{"formula": "Ca2Ho3Se6", "sg": "C2/m", "xc": "r²SCAN+rVV10, for the best-conducting or the mean polarisation", "photon energy at which transitions between bands give an ε2 of 1 for the best-conducting or the mean polarisation [eV]": 3.09, "energy of the lowest plasmon for the best-conducting or the mean polarisation [eV]": 1.23}
{"formula": "GaZn2NaTe4", "sg": "I-42m, No. 121", "xc": "HSE06", "calculated least direct gap [eV]": 1.98}
{"formula": "SnP2Se3S3", "sg": "R3", "xc": "AMSET without the carriers' screening of phonons (r²SCAN's bands fitted to HSE06's, with spin-orbit coupling)", "mobility with 10¹⁹ holes per cm³ at 600 K by AMSET [cm²/(V s)]": 6}
{"formula": "MgNi2F6", "sg": "P-31m", "xc": "r²SCAN+U", "free path beyond which half of the heat is carried at 300 K by the Boltzmann equation in r2SCAN+U [nm]": 22.9, "share of the heat-carrying phonons' scattering that is by four-phonon collisions at 300 K by the Boltzmann equation in r2SCAN+U [%]": 6.2}
{"formula": "BaSc2Bi2O", "sg": "P4/mmm", "xc": "r²SCAN+rVV10", "volume [Å³/atom]": 25.8}
{"formula": "Mo2Gd2O7", "sg": "I4_1/a, No. 88", "xc": "r²SCAN+U", "bulk modulus [GPa]": 194, "experimental value": "Mo2Gd2O7 (Fd-3m): bulk modulus = 151.8 GPa (powder, 295 K, synchrotron XRD in a diamond anvil cell)"}
{"formula": "ZnCd2Se3", "sg": "Imm2, No. 44", "xc": "r²SCAN+rVV10", "shear modulus [GPa]": 18, "Young's modulus [GPa]": 50}
{"formula": "Mo5Fe3N8", "sg": "C2/m, No. 12", "xc": "r²SCAN", "bulk modulus [GPa]": 280}
{"formula": "BaPt", "sg": "P63/mmc", "case": "(10-12) surface", "xc": "r²SCAN+rVV10", "work function [eV]": 2.51}
{"formula": "CuGdS2", "sg": "P2_1/c, No. 14", "xc": "r²SCAN with independent particles and HSE06's gap, at long wavelengths", "long-wave birefringence by independent particles": 0.090, "long-wave refractive index by independent particles": 2.82}
{"formula": "beta-Si3N4", "xc": "r²SCAN", "lattice thermal conductivity in its best direction at 300 K by the Boltzmann equation in r2SCAN [W/(m K)]": 314.34}
{"formula": "Tm2CaO4", "sg": "Pnma, No. 62", "xc": "HSE06", "remark": "4f levels left out", "calculated band gap [eV]": 5.48}
{"formula": "IrLaSi3", "sg": "I4mm, No. 107", "xc": "r²SCAN", "shear modulus [GPa]": 73, "Young's modulus [GPa]": 184}
{"formula": "Sn7Sc3", "sg": "Cmmm, No. 65", "xc": "r²SCAN", "formation energy [eV/atom]": -0.38}
{"formula": "TlSbP2S6", "sg": "P2_1, No. 4", "xc": "AMSET without the carriers' screening of phonons (r²SCAN's bands fitted to HSE06's, with spin-orbit coupling)", "share of polar phonons in the pure crystal's scattering of electrons at 300 K [%]": 98, "ratio of the best axis's peak power factor with electrons at 300 K by AMSET to the worst axis's at that doping": 1.6, "peak power factor with electrons at 300 K by AMSET along the best axis [μW/(cm K²)]": 1.8, "conductivity with 10¹⁹ electrons per cm³ at 300 K by AMSET [S/cm]": 7, "mobility with 10¹⁹ electrons per cm³ at 300 K by AMSET [cm²/(V s)]": 4}
{"formula": "Ti3Pb2O8", "sg": "C2/m, No. 12", "xc": "r²SCAN+rVV10", "calculated band gap [eV]": 1.89}
{"formula": "Zn3Au9Ba", "sg": "C2/m, No. 12", "xc": "r²SCAN", "formation energy [eV/atom]": -0.32}
{"formula": "Th2Se5", "sg": "Pbcn, No. 60", "xc": "r²SCAN+rVV10", "lattice thermal conductivity in its best direction at 300 K by the Boltzmann equation in r2SCAN [W/(m K)]": 1.71}
{"formula": "AlInSe3", "sg": "P6_1, No. 169", "xc": "r²SCAN+rVV10", "volume [Å³/atom]": 26.6}
{"formula": "V5TlSe8", "sg": "Cm, No. 8", "xc": "r²SCAN", "lowest frequency by r2SCAN among the optical phonons at the zone's centre and the waves that double the cell [cm⁻¹]": 16}
{"formula": "GaInCu2S4", "sg": "I-42m, No. 121", "xc": "r²SCANh", "remark": "without LO-TO splitting", "highest zone-center phonon [cm-1]": 368}
{"formula": "Zn2GeO4", "sg": "R-3", "xc": "HSE06", "calculated band gap [eV]": 4.10, "experimental value": "band gap = 4.9 eV (300 K)"}
{"formula": "RuAs", "sg": "Pnma", "xc": "r²SCAN", "bulk modulus [GPa]": 188}
{"formula": "(01-12) Al13Fe3 surface", "sg": "R3c, No. 161", "case": "spin-paired calculation", "xc": "r²SCAN", "surface energy [J/m2]": 1.39}
{"formula": "MgNi4Pt", "sg": "F-43m", "case": "(311) surface", "xc": "r²SCAN", "surface energy [J/m2]": 1.80}
{"formula": "AuLaSb2", "sg": "P4/nmm, No. 129", "xc": "r²SCAN", "magnetic moment [μB/atom]": 0.00}
{"formula": "LaWN3", "sg": "R3c", "xc": "r²SCAN+rVV10", "lattice thermal conductivity in its best direction at 300 K by the Boltzmann equation in r2SCAN [W/(m K)]": 7.73}
{"formula": "ordered CdTe0.75Se0.25", "sg": "Pmm2, No. 25", "xc": "r²SCAN's bands fitted to HSE06's (with spin-orbit coupling)", "band gap of the bands used, in HSE06 with spin-orbit coupling [eV]": 1.16}
{"formula": "Co7Ga3", "sg": "C2/m", "xc": "r²SCAN", "formation energy [eV/atom]": -0.11}
{"formula": "Pd5MgTe", "sg": "P4/mmm, No. 123", "case": "wavelength: 633, thickness: 10", "xc": "PBEsol, from the optical spectrum", "plasma energy of the free electrons [eV]": 3.24}
{"formula": "(20-21) FeHfGe surface", "sg": "P-62m, No. 189", "xc": "r²SCAN", "surface energy [J/m2]": 1.95}
{"formula": "Sr2In2SnS7", "sg": "P21/m", "xc": "r²SCAN+rVV10", "magnetic moment [μB/atom]": 0.00}